C9H10N2O (P-1): theory against experiment

Volume
- calculated, r2SCAN+rVV10: 8.47 Å³/atom
- experiment: 9.96 Å³/atom (diffraction)
- experiment: 9.21 Å³/atom (296 K, diffraction)